Sr2CaGa2As4 in #12, at the lattice parameters of Sr2CaIn2As4
functional: HSE
calculated bandgap: 0.37 eV

Al3PAs2 in #71
functional: rVV10
mean atomic volume: 18.4 Å³ per atom

KNaTa2O6 in Amm2
functional: GGA-PBEsol
remark: without LO-TO splitting
highest-frequency Γ mode without LO–TO splitting: 875 cm^-1

CsSn2Br5 in #140, uniaxial [110] strain of +3%
functional: PBE0-1/3
calculated minimum direct energy gap: 4.515 eV
lab value: unstrained CsSn2Br5 (I4/mcm): band gap = 3.3 eV (powder, diffuse reflectance)

Y4FeRuCo2 in #6, biaxial ε_∥ = +1.5%, (010) plane
functional: HSE
remark: doubtful: the cell isn't fully relaxed
density of states within about 0.2 eV of the Fermi energy: 0.628 states/eV per atom
DOS spin polarization near E_F: -12.20 %
largest local spin magnetic moment μ_spin: 3.058 Bohr magnetons
energy relative to the unstrained structure: -2.245 meV/atom
average in-plane normal stress (+ tensile, − compressive): 0.716 GPa

ScTaZn4 in P63mc
functional: HISS
lowest optical-branch frequency at the BZ center (negative for an imaginary mode): 50.35 cm^-1

Ni2AgIn4 in R-3m
functional: GGA-PBEsol
mean atomic volume: 19.5 Å³ per atom

CoCr2SnO6 in #146
functional: GGA-PBEsol
formation energy per atom: -1.62 eV per atom

Na2NiPbO4 in P2/m
functional: r²SCAN
remark: doubtful
harmonic average of the effective mass of holes over crystal directions: 1.778 m_0

AgFeIr2 in #225
functional: SOGGA
magnetic moment per atom: 0.85 μB/atom

Pt3Ag5 in #123
functional: GGA-PBEsol
Debye characteristic temperature from elastic data: 245.5 K

ordered In0.8Al0.2P0.8Sb0.2 in #44, biaxial ε_∥ = +3%, (001) plane
functional: GGA-PBEsol
median energy of optical transitions: 3.597 eV
energy relative to the unstrained structure: 11.69 meV/atom
average in-plane normal stress (+ tensile, − compressive): 2.348 GPa

Mg2NiGaO6 in #146
functional: r²SCAN
formation energy per atom: -1.86 eV per atom

AgHg2InS4 in Pmn21
functional: r²SCAN
effective mass of electrons: 0.06 m_0

La2Ag3Al in Fmmm, +2.25% shear strain between [001] and [010]
functional: HSE
calculated bandgap: 0.00 eV

HfW2Si2C5 in #160
functional: HSE
calculated bandgap: 0.00 eV

Cu5Ge in C2/m, -1.2% biaxial strain in the (100) plane
functional: MACE-MPA-0 (machine-learned potential)
energy relative to the unstrained structure: 2.246 meV/atom
average in-plane normal stress (+ tensile, − compressive): -2.415 GPa

NbSn4S8Se2 in P3m1
functional: MACE-MPA-0 (machine-learned potential)
remark: doubtful: it includes the strain energy of another functional's geometry
formation energy per atom: -0.46 eV per atom

SiO2 in #74
functional: HSE
mass density: 2.959 g cm⁻³
avg. NN distance r_NN: 1.613 angstrom
unit-cell edge length a: 3.477 angstrom
b-axis length: 6.184 angstrom
cell parameter along the c axis: 12.55 angstrom
mean first-shell distance ⟨R⟩ for the Si site: 1.680 angstrom
lab value: SiO2 (amorphous, fused quartz fiber): density = 2.2 g/cm³

NbW2Se2Te4 in P3m1
functional: optPBE-vdW
density of states within about 0.2 eV of the Fermi energy: 0.506 states/eV per atom

C20H14N2O2 in P-1
functional: SevenNet-l3i5+D3(BJ) (machine-learned potential)
mean atomic volume: 8.9 Å³ per atom
lab value: volume = 9.74 Å³/atom (293 K, diffraction)

Cu2CoGaSe4 in #42, parallel magnetic moments
functional: DFT-LDA
mean atomic volume: 19.7 Å³ per atom

FePdS2 in #187
functional: MACE-MPA-0 (machine-learned potential)
remark: without LO-TO splitting
highest-frequency Γ mode without LO–TO splitting: 381 cm^-1

Hf3CrAl2C2 in #156, at the lattice parameters of Ti3CrAl2C2
functional: r²SCAN
density of states within about 0.2 eV of the Fermi energy: 0.367 states/eV per atom